Calculated properties

With PET-OMat-S (machine-learned potential), we obtain for Al3 Sc2 Ta2 in P6/mmm, #191 (+1% biaxial strain in the (0001) plane) an atomic volume of 19 Å3/atom.
With SevenNet-l3i5 (machine-learned potential), we obtain for Ba1 Hf2 S6 Sr1 in P-6m2, #187 an atomic volume of 25 Å3/atom.
Calculations on Ag2 Cu1 Sn1 in Pmn21, #31 (-1% biaxial strain in the (001) plane) with PET-MAD-S 1.6 (machine-learned potential) yield an atomic volume of 17 Å3/atom.
With PBE+D4, we obtain for ordered AlSe0.5S0.5 in R3m, #160 (+2.4% biaxial strain in the (0001) plane) an atomic volume of 23 Å3/atom.
With LDA+U, we obtain for K2AgFeF6 in Fm-3m (+2% uniaxial strain along [111]) (remark: not the ground state) an atomic volume of 15 Å3/atom.
Calculations on ordered Ga0.25Al0.75S in I-42m, #121 with MACE-MPA-0 (machine-learned potential) yield an atomic volume of 22 Å3/atom.
In the lab, HfNBr (Pmmn) shows a volume of 21.12 Å³/atom (diffraction). Calculations on alpha-hafnium nitride bromide with PET-OMat-S+D3(BJ) (machine-learned potential) yield an atomic volume of 21 Å3/atom.
Calculations on B1 Fe1 O4 Pt1 in Pnma, #62 with PBE+U yield an atomic volume of 13 Å3/atom.
Measurements on WSe2 (P63/mmc) at ambient pressure find a volume of 20.26 Å³/atom (diffraction). With LDA, we obtain for 2H-tungsten diselenide (at 6 GPa) an atomic volume of 18 Å3/atom.
Calculations on Fe1 Mg3 Te4 in P-4m2, #115 (+3.6% biaxial strain in the (110) plane) with MACE-MPA-0 (machine-learned potential) yield an atomic volume of 34 Å3/atom.
Calculations on Cu1 Na1 S3 Th1 in Cmcm, #63 with PBEsol yield an atomic volume of 22 Å3/atom.
Calculations on Zn2SSe in P3m1 (-2.4% biaxial strain in the (0001) plane) with Stillinger-Weber (force field) yield an atomic volume of 21 Å3/atom.